DFT results

Within evGW0, Sr8Cr7WO32 (#1) is found to have a calculated bandgap energy of 5.82 eV. Within DFT-HSE06, ZnCrO4 (#63) is found to have a calculated bandgap energy of 3.38 eV. Nb4MoC4 (#87) was studied in DFT-r2SCAN, where its calculated bandgap energy equals 0.00 eV. In2MoO6 (#136) was studied in r2SCANh, where its calculated bandgap energy equals 2.18 eV. SrPt3Cu2 (#191) was studied in r2SCAN+rVV10, where its calculated bandgap energy equals 0.00 eV. LaAu2In4 (Pnma) was studied in BEEF-vdW, where its calculated bandgap energy equals 0.00 eV. In the lab, it shows a band gap of 0 eV (a metal, no gap). Within r2SCAN0, Hf7RuO16 (#225) is found to have a calculated bandgap energy of 4.81 eV. AgCuHgSiS4 (Pc) was studied in DFT-HSE06, where its calculated bandgap energy equals 1.61 eV.